First-principles data

According to revTPSS, ordered Ga$_{0.25}$Al$_{0.75}$Sb$_{0.75}$As$_{0.25}$ (space group Pmm2, orthorhombic) (+1.5% equibiaxial strain in (100), other strain components zero) has an energy difference ΔE with respect to the unstrained lattice of 5.156 meV/atom and a half-trace of the in-plane stress tensor (compression negative) of 1.954 GPa.
At the r2SCAN+SOC level, Zr$_4$CO$_3$ (space group P2/m, monoclinic) shows a theoretical band gap E$_g$ of 0.0 eV.
At the r²SCAN level, PbZrO3 (space group P21/m) (at 4 GPa) shows a mean atomic volume of 13 A^3/atom. Experiment gives PbZrO3 (Pbam) at ambient pressure a volume of 14.25 Å³/atom (300 K, diffraction).
According to r²SCAN, antiperovskite Na$_3$OI has a mean atomic volume of 20 A^3/atom.